Computed values

Within GGA-PBEsol, Zn(In) in monoclinic AlIn2Cu3O6 (space group C2/m) (substituted fraction x = 1/6) is found to have a lattice constant a of 11.54 Å, a lattice constant b of 3.100 Å, a lattice constant c of 9.339 Å, a mean distance from the doped site to its 6 nearest neighbours of 2.111 Å and a change in volume per atom of -1.952 %.

Within GGA-PBE, Hg(Ga) in rhombohedral GaAl3O6 (space group R3) (substituted fraction x = 1/4) is found to have a lattice constant a of 4.923 Å, a lattice constant c of 13.34 Å, a mean distance from the doped site to its 6 nearest neighbours of 2.254 Å and a change in volume per atom of 2.861 %.

Within r²SCAN, cubic ZnMg3O4 (space group Pm-3m) is found to have a lattice constant a of 4.218 Å.

orthorhombic Al3Rh2Ir (space group Cmmm) was studied in DFT-LDA, where its lattice constant a equals 4.192 Å, its lattice constant b equals 12.56 Å and its lattice constant c equals 2.960 Å.

cubic Ge3N4 (germanium nitride) (space group I-43d) was studied in GGA-PBE, where its lattice constant a equals 6.873 Å.

Within GGA-PBE, orthorhombic NaKTe (space group Pnma) is found to have a lattice constant a of 8.625 Å, a lattice constant b of 5.139 Å and a lattice constant c of 9.370 Å. As measured, it has a = 8.521 Å (Guinier X-ray powder diffraction, on the paper's own axes).

trigonal ReW2O9 (space group P-3m1) was studied in GGA-PBEsol, where its lattice constant a equals 5.367 Å and its lattice constant c equals 6.570 Å.

Within rev-vdW-DF2, Cr(Ge) in trigonal GeSe2 (germanium diselenide) (space group P-3m1) (substituted fraction x = 1/9) is found to have a lattice constant a of 3.665 Å, a lattice constant c of 5.705 Å, a mean distance from the doped site to its 6 nearest neighbours of 2.494 Å and a change in volume per atom of -3.571 %.

Cu(Fe) in tetragonal Fe (iron) (space group I4/mmm) (substituted fraction x = 1/32) was studied in GGA-PBE, where its lattice constant a equals 2.426 Å, its lattice constant c equals 3.685 Å, its mean distance from the doped site to its 12 nearest neighbours equals 2.519 Å and its change in volume per atom equals 0.679 %.

Within GGA-PBE, rhombohedral NbTaLi2O6 (space group R3) is found to have a lattice constant a of 5.250 Å and a lattice constant c of 14.47 Å.

Within GGA-PBEsol, trigonal CuNiCo (space group P3m1) is found to have a lattice constant a of 2.463 Å, a lattice constant c of 6.100 Å, a density of 9.386 g/cm³, a mean distance to the nearest neighbour of 2.436 Å and a shortest distance between two atoms of 2.422 Å.

Within rev-vdW-DF2, PbBr2 (space group Cmce) is found to have a lattice constant a of 4.463 Å, a lattice constant b of 7.526 Å, a lattice constant c of 12.93 Å, a density of 5.613 g/cm³, a mean distance to the nearest neighbour of 3.050 Å and a mean spacing of the layers of 6.464 Å. Experiment gives PbBr2 (Pnma) a density of 6.67 g/cm³ (given as specific gravity).

Within PBE+D3(BJ), triclinic BiSbSeTe2 (space group P1) is found to have a lattice constant a of 4.243 Å, a lattice constant b of 7.330 Å and a lattice constant c of 10.24 Å.

Within GGA-PBEsol, orthorhombic Li2FeCl4 (lithium iron(II) chloride) (space group Cmmm) is found to have a lattice constant a of 7.225 Å, a lattice constant b of 10.18 Å and a lattice constant c of 3.507 Å.

Within GGA-PBE, Zn(Ga) in monoclinic AlGa2As3 (space group Cm) (substituted fraction x = 1/10) is found to have a lattice constant a of 7.019 Å, a lattice constant b of 12.22 Å, a lattice constant c of 4.061 Å, a mean distance from the doped site to its 4 nearest neighbours of 2.469 Å and a change in volume per atom of -0.283 %.

Within GGA-PBE, monoclinic Al5GaN6 (space group Cm) is found to have a lattice constant a of 16.34 Å, a lattice constant b of 3.146 Å and a lattice constant c of 5.066 Å.